PBE+U predicts that V2Sb2Fe2O9 (space group P21/c, monoclinic) has a maximum local spin moment of 4.290 μB.

GW (G0W0@PBE) predicts that WS2 (tungsten disulfide) (space group P63/mmc, hexagonal) has a calculated bandgap of 1.36 eV. Measurements on it find a band gap of 1.38 eV.

TPSS predicts that Mn2SSe (space group C222, orthorhombic) (remark: doubtful) has a hole conductivity effective mass (directional harmonic mean) of 1.719 m_0.

SevenNet-l3i5 (machine-learned potential) gives IrSn2 (space group Fm-3m, cubic) (at 2 GPa) (remark: without LO-TO splitting) an ω_max(Γ) of 99 cm-1.

vdW-DF-C09 predicts that CdSb2 (space group Pna21, orthorhombic) has an electron band mass of 0.11 m_0.

LDA gives CaIn2 (space group P63/mmc) (+1.2% biaxial strain in the (0001) plane) a density of states within about 0.2 eV of the Fermi energy of 0.188 states/eV per atom, a strain energy per atom of 3.020 meV atom⁻¹ and an average in-plane stress (σxx + σyy)/2 (tensile > 0) of 1.496 GPa.

PBE predicts that zinc-blende manganese telluride (at 3 GPa) (remark: doubtful) has a density of states within about 0.2 eV of the Fermi energy of 0.471 states/eV per atom.

PBE predicts that rock-salt scandium nitride (+1.5% shear strain between [001] and [110]) has a strain energy per atom of 1.304 meV atom⁻¹ and a shear stress of 2.452 GPa.

LDA predicts that Cu2InGaO5 (space group P63/mmc, hexagonal) (remark: doubtful: it includes the strain energy of another functional's geometry) has a formation energy of -1.28 eV atom⁻¹.

PBEsol predicts that Ag3Pd3Sb2 (space group I-4m2) has a density of states within about 0.2 eV of the Fermi energy of 0.493 states/eV per atom.

GLLB-SC predicts that GeSiC2 (space group R3m, rhombohedral) (+0.5% biaxial strain in the (11-20) plane) has a calculated bandgap of 2.46 eV.

PBEsol gives wurtzite CdS (space group P63mc) (at 1 GPa) a calculated bandgap of 1.12 eV. When CdS (wurtzite, P63mc) at ambient pressure is measured, the band gap is 2.42 eV (at Γ).